First-principles data

rock-salt CdS (Fm-3m) by rev-vdW-DF2 => volume 20 Å³/atom; vs measured: CdS (F-43m): volume 24.81 Å³/atom (diffraction)
monoclinic Pd₂Cu₂Sn (C2/m, No. 12) by MACE-MPA-0 (machine-learned potential) => energy of formation -0.3 eV/atom
rhombohedral perovskite LaGaO₃, P incorporated on the O sublattice, dopant: P, 16.7% by PBEsol => calculated widest gap near the Fermi level 1.220 eV, calculated gap between filled and empty levels 0.000 eV; vs measured: undoped LaGaO3 (orthorhombic perovskite, Pnma): band gap 4.4 eV
tetragonal ZrNbGa (P4/nmm, No. 129), (100) face, 3.8 Å thick layer by r²SCAN => density of states within about 0.2 eV of the Fermi level 1.196 states/eV per atom